crystal  symmetry  system  theory  remark  result  experiment
ScAlN2  P3m1  -  GGA-PBEsol  -  elastic constant C33 200.2 GPa; elastic constant C44 66.89 GPa; Poisson's ratio (Hill average) 0.329; longitudinal speed of sound in a polycrystal 8.613 km/s; transverse speed of sound in a polycrystal 4.346 km/s; elastic Debye temperature 629.5 K  -
SnS2  Fd-3m  +2% uniaxial strain along [110]  revTPSS  -  computed band gap 1.20 eV  unstrained SnS2 (P-3m1): band gap 2.28 eV (single crystal, 300 K, indirect, XPS and IPES)
half-Heusler yttrium platinum bismuthide  -  -1.5% biaxial strain in the (111) plane  DFT-LDA  -  energy relative to the unstrained cell 6.455 meV/atom; mean in-plane stress, positive in tension -2.963 GPa  -
CuGa2Al3O8  P1  -  r2SCAN meta-GGA  -  mean electron effective mass 0.53 electron masses  -
cubic In$_4$Sb$_3$P  P-43m, No. 215  -  optB88-vdW  without LO-TO splitting  highest zone-center phonon frequency 262 cm⁻¹  -
WMoS$_2$Se$_2$  -  two-dimensional crystal, +1.5% biaxial strain in its plane  GGA-PBEsol  -  ionization potential 5.57 eV  -
orthorhombic MoWO$_6$  Amm2, No. 38  -1.6% biaxial strain in the (001) plane  r2SCAN meta-GGA  doubtful: the result may have an error that comes from the set-up or the analysis  mean electron effective mass 0.48 electron masses  -
SnGe$_3$Se$_4$  -  two-dimensional crystal, +0.8% biaxial strain in its plane  PBE+SOC  doubtful  mean electron effective mass 0.22 electron masses  -
tetragonal Hf$_5$C$_2$N$_3$  I4/mmm, No. 139  +1.2% uniaxial strain along [001]  GGA-PBEsol  -  volume 11.8 Å³ per atom  -
trigonal RuNbN$_2$  P3m1, No. 156  -  MACE-MPA-0 (machine-learned potential)  -  elastic constant C11 248.5 GPa; elastic constant C12 191.9 GPa; elastic constant C13 126.4 GPa; elastic constant C33 160.9 GPa; elastic constant C44 -3.32 GPa  -
Sn2S3Se  P21/m  -  PBE+D3(BJ)  -  lattice constant a 6.413 Å; lattice constant b 3.708 Å; lattice constant c 11.71 Å; density 4.920 g/cm³; mean distance to the nearest neighbour 2.604 Å; β of the conventional cell 90.00 °  -
rhombohedral HZO  R-3m, No. 166  at 1.5 GPa  SCAN  -  volume 10.7 Å³ per atom  -
rhombohedral InSbNi$_2$O$_6$  R3, No. 146  -3% biaxial strain in the (0001) plane, other dimensions held  GGA-PBEsol  -  largest spin moment on one atom 1.331 μB; energy relative to the unstrained cell 29.89 meV/atom; mean in-plane stress, positive in tension -15.07 GPa  InSbNi2O6 (R3): ordered moment 1.89 μB (for Ni, at 1.7 K, by neutron diffraction, on a powder)
tetragonal cobalt distannide  I4/mcm, No. 140  -1.5% biaxial strain in the (001) plane  GGA-PBEsol  -  strain normal to the (001) plane 1.063 %  -
trigonal Ga$_2$NP  P3m1, No. 156  -  GGA-PBE  -  lowest optical phonon at the zone centre (negative if imaginary) 91.73 cm⁻¹  -
Sb4Se3Te3  Pmn21  +1% biaxial strain in the (010) plane, other dimensions held  PBE+D3(BJ)  -  mean distance to the nearest neighbour 2.787 Å; shortest distance from Sb to its first shell of neighbours 2.635 Å; longest distance from Sb to its first shell of neighbours 3.557 Å  -